Within rev-vdW-DF2, MoSeTe (P-6m2, #187) (+0.75% biaxial strain in the (0001) plane) is found to have a volume per atom of 23.3 Å^3/atom.

PtCo2Ge (Fm-3m, #225) was studied in DFT (r2SCAN) (remark: doubtful), where its volume per atom equals 12.9 Å^3/atom.

HfSn3O8 (P2/m) was studied in DFT (PBE), where its volume per atom equals 12.6 Å^3/atom.

Experimentally, VB2 (P6/mmm) has a volume of 7.93 Å³/atom (295 K, diffraction). Within DFT (r2SCAN), AlB2-type VB2 (P6/mmm, #191) is found to have a volume per atom of 7.8 Å^3/atom.

Within DFT (r2SCAN), Ge5SiN8 (I-4, #82) (+1% biaxial strain in the (001) plane) is found to have a volume per atom of 11.1 Å^3/atom.

Within DFT (r2SCAN), NbAlPbLaO6 (F-43m, #216) (-3% biaxial strain in the (001) plane) is found to have a volume per atom of 11.7 Å^3/atom.

Zn2STe (P63mc, #186) (P3m1 order with 50% unlike pairs) was studied in Stillinger-Weber (force field), where its volume per atom equals 24.3 Å^3/atom.

CdSnS2 (P3m1) was studied in DFT (PBEsol), where its volume per atom equals 28.1 Å^3/atom.

Zn3InAlO6 (R3m) was studied in DFT (r2SCAN), where its volume per atom equals 11.9 Å^3/atom.

When Ta (P-421m) is measured, the volume is 18.34 Å³/atom (diffraction). Within DFT (PBEsol), Ta (Fm-3m) is found to have a volume per atom of 18.2 Å^3/atom.

Within PBE+D3(BJ), Sn3S4Se2 (Cm, #8) (-2.25% biaxial strain in the (001) plane) is found to have a volume per atom of 23.0 Å^3/atom.

Within PET-OMat-S (machine-learned potential), MoTiN2 (P3m1, #156) (-3% biaxial strain in the (0001) plane) is found to have a volume per atom of 9.5 Å^3/atom.

Within PBE+U, LiCoOSe (R3m) (at 6 GPa) is found to have a volume per atom of 11.9 Å^3/atom.

SnSi3 (P3m1) was studied in DFT (PBE), where its volume per atom equals 23.9 Å^3/atom.

TiHfSi2 (Cmmm, #65) was studied in PET-OMAD-S (machine-learned potential), where its volume per atom equals 15.7 Å^3/atom.

Cu5Ni (C2/m, #12) was studied in PET-OMAD-S (machine-learned potential), where its volume per atom equals 11.1 Å^3/atom.

Within DFT-LDA, AsRuO3 (R3m, #160) (+1.6% biaxial strain in the (0001) plane) is found to have a volume per atom of 12.5 Å^3/atom.

Within DFT (PBE), AlGaN2 (Cm, #8) (Cm order with 56% unlike pairs) is found to have a volume per atom of 11.2 Å^3/atom.

As measured, unstrained ZrO2 (P21/c) has a volume of 11.73 Å³/atom (298 K, diffraction). Within DFT (PBE), monoclinic ZrO2 (P21/c, #14) (-3% biaxial strain in the (001) plane) is found to have a volume per atom of 11.7 Å^3/atom.

Within DFT (PBE), BiLiO3 (R-3, #148) is found to have a volume per atom of 13.0 Å^3/atom.

Experiment gives SbNbO4 (Pna21) a volume of 13.47 Å³/atom (diffraction). SbNbO4 (Pnna, #52) was studied in DFT (PBE), where its volume per atom equals 14.2 Å^3/atom.

W4S7Se (Pm) (-2.4% biaxial strain in the (001) plane) was studied in GFN1-xTB (tight binding), where its volume per atom equals 16.6 Å^3/atom.

TaTiCo6 (P-6m2) was studied in DFT (r2SCAN), where its volume per atom equals 11.5 Å^3/atom.

Within DFT (PBE), ZrCsCl3 (P63/mmc, #194) is found to have a volume per atom of 30.5 Å^3/atom.

Experiment gives LiAg2In (Fm-3m) a volume of 17.72 Å³/atom (diffraction). Within DFT (PBEsol), Heusler LiAg2In (Fm-3m) is found to have a volume per atom of 17.2 Å^3/atom.

Within DFT (PBEsol), TlIn2P3 (P3m1) (+3% uniaxial strain along [1-100]) is found to have a volume per atom of 26.3 Å^3/atom.

Within AM05, Al4YBN6 (P3m1, #156) is found to have a volume per atom of 10.8 Å^3/atom.

ReWSe4 (P-6m2, #187) was studied in PBE+D3(BJ), where its volume per atom equals 19.6 Å^3/atom.

When Cu2TlS2 (I4/mmm) is measured, the volume is 19.09 Å³/atom (diffraction). Within DFT (PBE), Cu2TlS2 (I4/mmm) is found to have a volume per atom of 19.8 Å^3/atom.

CdCs2S2O6 (R-3m, #166) (at 3 GPa) was studied in DFT (PBEsol), where its volume per atom equals 16.2 Å^3/atom.

Within DFT (PBEsol), GeSiCSn (Pmm2, #25) is found to have a volume per atom of 17.9 Å^3/atom.

Within PBE+D3(BJ), MoWSSe3 (Cm, #8) is found to have a volume per atom of 19.2 Å^3/atom.